Calculated properties

trigonal Ag2Al7 (P-31m) / SevenNet-0 (machine-learned potential) / arithmetic mean of the Voigt and Reuss shear moduli 13.29 GPa / E_Hill 37.68 GPa / c11 85.01 GPa / c12 65.14 GPa / c13 70.37 GPa / c33 117.6 GPa
rhombohedral NiCu2Al (R3m) / EAM (force field) (remark: doubtful: it relaxed to a cell whose proportions differ from the given one's by over 8%) / arithmetic mean of the Voigt and Reuss shear moduli 27.06 GPa / E_Hill 72.70 GPa / c11 122.2 GPa / c12 56.80 GPa / c13 45.62 GPa / c33 158.4 GPa
tetragonal BaTiPt (P4/nmm) / PET-MAD-S 1.6 (machine-learned potential) / arithmetic mean of the Voigt and Reuss shear moduli 19.25 GPa / E_Hill 49.75 GPa / c11 94.77 GPa / c12 36.71 GPa / c13 30.37 GPa / c33 33.54 GPa
orthorhombic Pd4Ag3 (Immm) / SevenNet-l3i5 (machine-learned potential) / arithmetic mean of the Voigt and Reuss shear moduli 42.70 GPa / E_Hill 116.0 GPa / ν_VRH 0.358 / polycrystalline longitudinal elastic wave velocity vl 4.233 km s⁻¹ / S-wave velocity of the polycrystalline material 1.988 km s⁻¹ / elastic Debye temperature θD 261.9 K
Ti2NbZn3 (P4/mmm) / PET-MAD-S 1.6 (machine-learned potential) / arithmetic mean of the Voigt and Reuss shear moduli 48.68 GPa / E_Hill 128.5 GPa / c11 157.8 GPa / c12 82.27 GPa / c13 107.7 GPa / c33 165.2 GPa
orthorhombic HgSe (Cmc21) / DFT (PBEsol) / arithmetic mean of the Voigt and Reuss shear moduli 13.98 GPa / E_Hill 38.44 GPa / ν_VRH 0.375 / polycrystalline longitudinal elastic wave velocity vl 2.945 km s⁻¹ / S-wave velocity of the polycrystalline material 1.319 km s⁻¹ / elastic Debye temperature θD 144.4 K; vs lab value: HgSe (F-43m): shear modulus 14.8 GPa (isotropic average of measured elastic constants), Poisson's ratio 0.361 (isotropic average of measured elastic constants), Debye temperature 151 K (from elastic constants, 10 MHz pulse-echo elastic constants)
monoclinic InAlTe3 (P21/c) / PET-OMAD-S (machine-learned potential) / arithmetic mean of the Voigt and Reuss shear moduli 8.84 GPa / E_Hill 23.40 GPa / ν_VRH 0.324 / polycrystalline longitudinal elastic wave velocity vl 2.539 km s⁻¹ / S-wave velocity of the polycrystalline material 1.296 km s⁻¹ / elastic Debye temperature θD 134.6 K
SnGeSi2O8 (Pm) / SevenNet-l3i5 (machine-learned potential) / arithmetic mean of the Voigt and Reuss shear moduli 138.3 GPa / E_Hill 346.7 GPa / ν_VRH 0.253